formula; space group; system; method; remark; atomic volume [A^3/atom]; experimental value
InSbSSe2; P3m1; -; r2SCAN+D3(BJ); -; 25.3; -
ordered Cd0.6Zn0.4S0.2Te0.8; Cm; -; r²SCAN; -; 30.3; -
V4MoAl; P4/mmm; -; r2SCAN+SOC; -; 13.9; -
SrLaPt2Sb2; P-3m1; -; HSE06; -; 26.3; -
TaVTi4Ga2; I4/mmm; -2% biaxial strain in the (001) plane; PBEsol; -; 15.3; -
RbZnGaBr6; P312; -; PET-OMAD-S (machine-learned potential); -; 32.6; -
Sc2Ag4Cu2B; I4/mmm; -; PBEsol; -; 15.6; -
ordered Sn0.25Si0.25Ge0.5; R3m; +3% biaxial strain in the (0001) plane; PBEsol; -; 25.9; -
α-AgGaO2; R-3m; -3% uniaxial strain along [1-100]; BEEF-vdW; -; 12.5; unstrained AgGaO2 (Pna21): volume 13.59 Å³/atom (293 K, diffraction)
TiSi3C4; Pmm2; -0.5% biaxial strain in the (001) plane; MS1; -; 11.0; -
ordered Ba0.5Sr1.5MgSbAs; Cm; -; MACE-MPA-0 (machine-learned potential); -; 32.8; -
hexagonal ZrO; P-62m; -; SevenNet-0 (machine-learned potential); -; 12.7; ZrO (Fm-3m): volume 12.33 Å³/atom (diffraction)
In6BiSb2Te2Se; C2/m; -; PET-MAD-S 1.6 (machine-learned potential); -; 28.6; -
MgSc2HfN4; P2/m; +3% uniaxial strain along [100]; PET-OMAD-S (machine-learned potential); -; 11.3; -
WCrSi2C4; P3m1; -; r²SCAN; -; 11.3; -
K2HgPbO4; P2/m; -; HSE06; -; 15.9; -
Rb2CdZnSb2; P-6m2; -; HSE06; -; 36.3; -
BaLa2Se3; P-3m1; -; PET-OMat-S (machine-learned potential); -; 30.9; -
LaAuSe2; Pnnm; -3% biaxial strain in the (010) plane; r2SCAN+SOC; -; 28.1; -
SrPdTe; I41md; -; r²SCAN; -; 27.3; -
ordered Cd0.5Zn0.5Sc2O4; F-43m; -; r²SCAN; -; 12.5; -
ordered Mg0.5Zn0.5Se; Pmn21; -; SevenNet-0 (machine-learned potential); -; 26.4; -
SrCO3; R3m; +1% uniaxial strain along [1-100]; PBEsol+D3(BJ); -; 12.0; unstrained SrCO3 (Pnma): volume 12.95 Å³/atom (diffraction)
TiZr2Ag; Cmmm; -; PET-MAD-S 1.6 (machine-learned potential); -; 20.4; -
C40 VSi2; -; -; LDA; -; 12.3; volume 12.82 Å³/atom (diffraction)
Sc3CoNiZn; I4/mmm; -; r²SCAN; doubtful: the cells may be in different spin or electronic states, so their differences needn't come from the stated change; 16.3; -
Zr2NTe; P63/mmc; -; TM; -; 17.4; -
Rh2Au3; I4/mmm; -; PET-OMat-S (machine-learned potential); -; 16.3; -
Na2LaYTe4; P2/m; -; PBEsol; -; 32.1; -
Ti3Pt; Pm-3n; -; mBEEF; -; 15.6; volume 15.91 Å³/atom (diffraction)
Co3RhAs4; Pm; -; PET-OMat-S (machine-learned potential); -; 14.1; -
Ti4NiAg; P4/mmm; -; r²SCAN; -; 15.8; -